Computed values

MgCd2Zn2O5 [Cm] by AM05 → V/N 13.6 A^3/atom
tetragonal ordered In0.5Al0.5Ni [P4/mmm] by LDA → V/N 12.9 A^3/atom
NbMoCo10 [R-3] by SevenNet-l3i5 (machine-learned potential) → V/N 11.7 A^3/atom
monoclinic Lu6CN2 [C2/m] by r2SCAN → V/N 19.1 A^3/atom
tetragonal zinc nitride [I4/mmm] by PBEsol → V/N 11.5 A^3/atom
tetragonal Pb3ZnIr4Ca2 [P-4m2] by TM → V/N 21.1 A^3/atom
trigonal ZnSnSe2 [P3m1], at 6 GPa by PET-OMAD-S+D3(BJ) (machine-learned potential) → V/N 22.5 A^3/atom
rhombohedral InCsI3 [R-3] by CHGNet 0.3.0 (machine-learned potential) → V/N 51.5 A^3/atom
orthorhombic HgBeGe2N4 [C222] by mBEEF → V/N 16.2 A^3/atom
tetragonal Ir2V3 [P4/mmm] by BLYP → V/N 14.4 A^3/atom
trigonal Pd2YCaAs2 [P-3m1] by r2SCAN → V/N 20.8 A^3/atom
hexagonal MoZr2C2 [P-6m2] by BEEF-vdW → V/N 14.5 A^3/atom
orthorhombic AlInNAs [Pmm2] by PBEsol → V/N 18.2 A^3/atom
hexagonal titanium monosulfide [P-6m2], at 8 GPa by LDA → V/N 13.4 A^3/atom; vs experiment: TiS (R-3m) at ambient pressure: volume = 14.86 Å³/atom (diffraction)
trigonal Sn2TiSc3N2 [P3m1] by PBEsol → V/N 15.8 A^3/atom
monoclinic ordered In0.25Al0.5Ga0.25As0.5Sb0.5 [Cm] by PBEsol → V/N 27.1 A^3/atom